Computed values

According to DFT (r2SCAN), La4Ir3Ge (space group Pmm2) (at 4.5 GPa) has an average volume per atom of 23.6 Å^3/atom.
According to DFT (PBEsol), Ca2PbBiO6 (space group R3) (-0.5% biaxial strain in the (10-10) plane) has an average volume per atom of 14.5 Å^3/atom.
At the DFT (PBEsol) level, tetragonal MnCo2In3 (space group P4/mmm) shows an average volume per atom of 15.2 Å^3/atom.
At the GAM level, tetragonal Zr5TaGe4 (space group P4/m) (ε_biax = -1% in the (001) plane) shows an average volume per atom of 18.5 Å^3/atom.
At the DFT (r2SCAN) level, monoclinic AgAlSeSO8 (space group C2/m) (ordered C2/m structure with 100% unlike-atom pairs) shows an average volume per atom of 12.5 Å^3/atom.
According to r²SCAN+rVV10, trigonal WPt4S7Se3 (space group P3m1) has an average volume per atom of 19.7 Å^3/atom.
According to PET-OMat-S (machine-learned potential), monoclinic ordered Ga0.4Al0.6As0.2Sb0.8 (space group Cm) has an average volume per atom of 28.8 Å^3/atom.
At the DFT (LDA) level, orthorhombic PtNi (space group Pmmn) (+2% strain applied along the [001] axis) shows an average volume per atom of 12.6 Å^3/atom.
At the DFT (r2SCAN) level, monoclinic AuRhS2 (space group P2/c) shows an average volume per atom of 18.5 Å^3/atom.
At the DFT (PBEsol) level, orthorhombic TaWMo4CuIr (space group Pmm2) shows an average volume per atom of 15.1 Å^3/atom.
According to DFT (PBEsol), orthorhombic Co4Ni (space group Immm) (ε_biax = +0.8% in the (100) plane) has an average volume per atom of 10.5 Å^3/atom.
According to rigid-ion Morse (force field), orthorhombic BaEr2NiO5 (space group Immm) has an average volume per atom of 13.7 Å^3/atom. Experiment gives BaEr2NiO5 (Immm) a volume of 13.45 Å³/atom (diffraction).
According to PET-OMat-S (machine-learned potential), monoclinic Pd2Ni2In2BiSb (space group Pm) has an average volume per atom of 19.8 Å^3/atom.
According to hybrid DFT (HSE06), orthorhombic BaPd2Zn (space group Pmmn) has an average volume per atom of 23.8 Å^3/atom.
At the DFT (PBEsol) level, U2Pd2Sn (space group P4/mbm) shows an average volume per atom of 21.1 Å^3/atom.
At the hybrid DFT (HSE06) level, rhombohedral GdAgAl4Ge2 (space group R-3m) shows an average volume per atom of 20.1 Å^3/atom.